- Sr3VPO8 in #160, pressurized to 2.5 GPa: PET-OMAD-S (machine-learned potential) wavenumber of the lowest-lying optical phonon at the Brillouin zone centre (negative if imaginary) -38.59 cm-1
- Ba2HfO4 in #139: HSE06+BSE index of refraction n at a wavelength of 589 nm accounting for electron-hole attraction 2.084
- La2Au3Zn in #25: MACE-MPA-0 (machine-learned potential) E_form -0.77 eV per atom
- CuInSSe in #24, uniaxial [001] strain of -0.75%: B3PW91 theoretical VBM–CBM gap 1.30 eV; vs measured: unstrained CuInSSe (alloy, I-42d): band gap 1.2 eV
- CdZn2In2O6 in #160, ε_biax = +1.5% in the (11-20) plane: r²SCAN E_strained − E_unstrained 3.356 meV per atom, average in-plane stress (tensile positive) 2.685 GPa
- LiCdPO4 in #82: evGW0@r2SCAN theoretical minimum direct energy gap 7.079 eV
- Sr2AgAuCu2Si4 in #21: HSE N(E) within ~0.2 eV of E_F 0.256 states/eV per atom
- Cd5ZnS4Se2 in #8: LDA m_h* (harmonic average over directions) 0.221 m₀
- Li2Al in Cmcm: HSE wavenumber of the lowest-lying optical phonon at the Brillouin zone centre (negative if imaginary) 119.8 cm-1
- InYO2 in #166: optB86b-vdW E_form -1.81 eV per atom
- Cs2CdGeS4 in #82: MACE-MPA-0 (machine-learned potential) atomic volume 31.8 A^3/atom
- CuAlF5 in Immm: GGA-PBEsol (remark: without LO-TO splitting) highest phonon wavenumber at q = 0 (without LO–TO splitting) 708 cm-1